Computed values

When Ba2ZrTiO6 (alloy, Pm-3m) is measured, the band gap is 3.3 eV (diffuse reflectance). With GGA-PBEsol, we obtain for Ba2ZrTiO6 in Amm2 a theoretical widest gap near the Fermi level of 2.774 eV and a theoretical gap between filled and empty levels of 2.774 eV.